Calculated properties

Formula & Space group & Case & Functional & Remark & Result & experiment \\
\hline
IrO2 & - & isolated sheet, ε_biax = +0.5% in plane & r2SCAN+SOC & - & mean density of states in a window of roughly ±0.2 eV centred on E_F 0.932 states/eV per atom; E_strained − E_unstrained 0.819 meV atom⁻¹; mean in-plane stress (σ_xx + σ_yy)/2 (negative in compression) 1.030 N/m & - \\
Sr2ZrFeO6 & Fm-3m, #225 & under uniaxial strain of +1.6% in the [110] direction & DFT-PBE & - & magnetic moment per atom 0.2 Bohr magnetons per atom & - \\
K2TaNbSe6 & P4/mmm, #123 & - & SevenNet-l3i5 (machine-learned potential) & - & elastic tensor component C44 10.30 GPa; Poisson's ratio ν_H in the Hill approximation 0.365; isotropic aggregate V_P 4.086 km s⁻¹; v_t (polycrystal) 1.883 km s⁻¹; elastic-constant Debye temperature T_D 209.1 K & - \\
Pt3Cd4 & C2/m, #12 & - & DFT-PBEsol & - & DOS at E_F 0.419 states/eV per atom & - \\
HfTe2 & P-3m1, #164 & - & PBE+D3(BJ) & - & calculated density 8.408 g/cm³; average nearest-neighbor distance ⟨d_NN⟩ 2.870 Å; unit cell dimension a 3.883 Å; lattice constant c 6.559 Å; Hf-site bond length averaged over the 6 nearest neighbours 2.870 Å & a = 3.951, c = 6.659 Å (CdI2 type) \\
NbSeTe & P63mc, #186 & keeping the MoSeTe lattice & TPSS & - & calculated band gap 0.0 eV & - \\
Hf3ZrO8 & P-4m2 & -1% biaxial strain in the (100) plane & DFT-PBE & - & atomic volume 11 Å^3/atom & - \\
delafossite InAgO2 & - & - & DFT-PBEsol & - & atomic volume 15 Å^3/atom & volume 14.63 Å³/atom (diffraction) \\
SrScSn2Si2 & Amm2, #38 & -0.5% biaxial strain parallel to (001) & revTPSS & - & mean density of states in a window of roughly ±0.2 eV centred on E_F 0.425 states/eV per atom & - \\
LiMgBO3 & C2/c & - & PBE0@PBE & - & calculated band gap 7.3 eV & - \\
Te & Pm-3m, #221 & under uniaxial strain of -3% in the [110] direction & DFT-PBEsol & - & atomic volume 31 Å^3/atom & unstrained Te (P3121): volume 33.99 Å³/atom (diffraction) \\
MoVC2 & P-3m1, #164 & - & SevenNet-0 (machine-learned potential) & - & atomic volume 10 Å^3/atom & - \\
cubic ReO3 & Pm-3m & - & SCAN & - & atomic volume 13 Å^3/atom & volume 13.02 Å³/atom (diffraction) \\
Mn4Co11Si5 & R-3m, #166 & - & DFT-PBE & - & highest spin magnetic moment among all atomic sites 2.990 μB & - \\
RuFe3Si4 & R3, #146 & - & DFT (r2SCAN) & - & calculated E_g^dir 0.309 eV & - \\
TaWSi2 & P4/mmm, #123 & - & DFT-PBE & without LO-TO splitting & top zone-centre optical mode 388 cm^-1 & - \\
LaTiNO2 & I212121, #24 & - & DFT-PBEsol & - & calculated density 6.383 g/cm³; average nearest-neighbor distance ⟨d_NN⟩ 2.069 Å; unit cell dimension a 5.582 Å; cell parameter along the b axis 5.610 Å; lattice constant c 7.735 Å; shortest Ti nearest-neighbor distance 1.927 Å & - \\
Pb2ZrSnO6 & R3m, #160 & -1.6% biaxial strain parallel to (0001) & DFT (LDA) & - & m_e* 0.34 m0 & - \\
hcp Rh & P63/mmc, #194 & - & DFT-PBE & - & mean density of states in a window of roughly ±0.2 eV centred on E_F 1.726 states/eV per atom; average Fermi velocity 3.913 10⁵ m/s & - \\
SiGe & Cm & - & DFT (LDA) & - & atomic volume 21 Å^3/atom & - \\
HfN & Fm-3m, #225 & keeping the TiN lattice & PW91 & - & mean density of states in a window of roughly ±0.2 eV centred on E_F 0.251 states/eV per atom; average Fermi velocity 12.61 10⁵ m/s; modulus of rigidity (Hill average) 253.0 GPa; E_VRH 662.5 GPa; elastic tensor component C11 1312 GPa; elastic tensor component C12 211.8 GPa & unstrained HfN (rock salt, Fm-3m): shear modulus 174 GPa, Young's modulus 411 GPa \\
NaCl-type AgCl & - & (001) biaxial strain, ε_∥ = +1%, ε_⊥ = 0 & TASK & - & m_e* 0.31 m0 & unstrained AgCl (Fm-3m): electron mass 0.431 m_e (polaron mass, low temperature, cyclotron resonance) \\
PdNiGeSi & Pm, #6 & under uniaxial strain of +1.6% in the [100] direction & DFT-PBEsol & - & atomic volume 14 Å^3/atom & - \\
TiNbAlC & P-6m2, #187 & uniaxial ε_[0001] = +3%, ε_⊥ = 0 & DFT-PBE & - & mean density of states in a window of roughly ±0.2 eV centred on E_F 0.345 states/eV per atom & - \\
LuScTaNbO8 & P2, #3 & +4.5% biaxial strain parallel to (010) & hybrid DFT (HSE06) & - & calculated band gap 4.8 eV & - \\
Fe2Pt3Ni3 & Cmmm, #65 & under uniaxial strain of -1.5% in the [010] direction & DFT-PBE & - & mean density of states in a window of roughly ±0.2 eV centred on E_F 0.834 states/eV per atom; near-E_F spin polarization -55.51 %; highest spin magnetic moment among all atomic sites 3.105 μB; E_strained − E_unstrained 1.747 meV atom⁻¹; uniaxial stress (tension positive) -2.745 GPa & - \\
Al2LuScO6 & P-6m2, #187 & - & SevenNet-l3i5 (machine-learned potential) & without LO-TO splitting & top zone-centre optical mode 801 cm^-1 & - \\
CdGa9 & Amm2, #38 & under an applied pressure of 2.5 GPa & DFT (r2SCAN) & - & atomic volume 18 Å^3/atom & - \\
Sn3Si5 & P-43m & at 2 GPa & LAK & - & hole conductivity effective mass (directional harmonic mean) 0.179 m0 & - \\
VSn4S9Se & P3m1 & +1.2% biaxial strain in the (0001) plane & PBE+D3(BJ) & - & mean density of states in a window of roughly ±0.4 eV centred on E_F 0.203 states/eV per atom; near-E_F spin polarization 77.12 %; highest spin magnetic moment among all atomic sites 1.302 μB; E_strained − E_unstrained 2.672 meV atom⁻¹; mean in-plane normal stress in the tension-positive convention 1.561 GPa & - \\
CsVBr3 & P63/mmc, #194 & - & DFT-PBEsol & - & unit cell dimension a 7.460 Å; lattice constant c 6.396 Å; calculated density 4.563 g/cm³; average nearest-neighbor distance ⟨d_NN⟩ 2.831 Å; min. V–1NN distance 2.606 Å; longest V–neighbour distance in the first coordination sphere 2.606 Å & a = 7.57, c = 6.32 Å (diffraction) \\
Fe4CoPt5 & P4/mmm & - & DFT-PBEsol & - & unit cell dimension a 2.676 Å; lattice constant c 18.62 Å; calculated density 15.66 g/cm³; average nearest-neighbor distance ⟨d_NN⟩ 2.650 Å & - \\